Calculated properties

## orthorhombic titanium tin selenide TiSnSe4 in P222_1, No. 17, periodic 2/2 multilayer
DFT-PBEsol results
heat of formation: -0.53 eV/atom

## GeSb2Te4, sheet
TPSS results
remark: doubtful
valence band maximum below the vacuum level: 4.56 eV

## Pb3CdS4 in R-3m
PET-OMat-S (machine-learned potential) results
G_Hill: 19.84 GPa
polycrystalline Young's modulus (Hill): 53.18 GPa
C11: 76.46 GPa
C12: 45.53 GPa
C13: 43.41 GPa
C33: 82.89 GPa

## tetragonal zirconium nickel platinum germanide Zr2NiPtGe2 in P-4m2, No. 115, periodic 2/2 multilayer
DFT-PBEsol results
mass density: 9.003 g/cm^3
mean nearest-neighbor separation: 2.574 Å
unit-cell edge length a: 4.215 Å
length of lattice vector c: 12.07 Å
average distance d_avg from Pt to the 8 nearest atoms: 2.637 Å
average distance d_avg from Ni to the 8 nearest atoms: 2.549 Å

## hexagonal SiMoN2 in P6_3/mmc, No. 194
DFT-r2SCAN results
electronic density of states near the Fermi level (within about 0.4 eV): 0.266 states/eV per atom

## orthorhombic titanium tin oxide TiSnO4 in Cmmm, No. 65, periodic 1/1 multilayer
DFT-PBE results
mass density: 5.503 g/cm^3
mean nearest-neighbor separation: 2.001 Å
unit-cell edge length a: 6.695 Å
lattice parameter b: 6.719 Å
length of lattice vector c: 3.093 Å
average distance d_avg from Sn to the 6 nearest atoms: 2.075 Å

## GaSe (gallium monoselenide), 2D form, bilayer, 180° twist, Se above a hollow site
LDA+SOC results
calculated band gap: 1.24 eV

## ZrN in P63/mmc
MACE-MPA-0 (machine-learned potential) results
volume per atom: 12.3 Å³/atom
measured: ZrN (Fm-3m): volume 11.99 Å³/atom (diffraction)

## tetragonal Ca2TeSe in P4/mmm, No. 123, periodic 3/3 multilayer
HSE06@PBE results
calculated band gap: 2.39 eV

## HfZrSe2Te2 in Cm, 1 + 1 superlattice
PBE+D3(BJ) results
mass density: 7.081 g/cm^3
mean nearest-neighbor separation: 2.735 Å
unit-cell edge length a: 14.22 Å
lattice parameter b: 3.803 Å
length of lattice vector c: 6.591 Å
cell angle beta (conventional cell): 116.0 °

## tetragonal vanadium nickel silicide V6NiSi in P-4m2, No. 115, periodic 2/2 multilayer
MACE-MPA-0 (machine-learned potential) results
heat of formation: -0.31 eV/atom

## rhombohedral Cs2CdPbBr3Cl3 in R-3m, No. 166, periodic 2/2 multilayer
DFT-PBE results
remark: doubtful
effective mass of electrons: 0.30 mₑ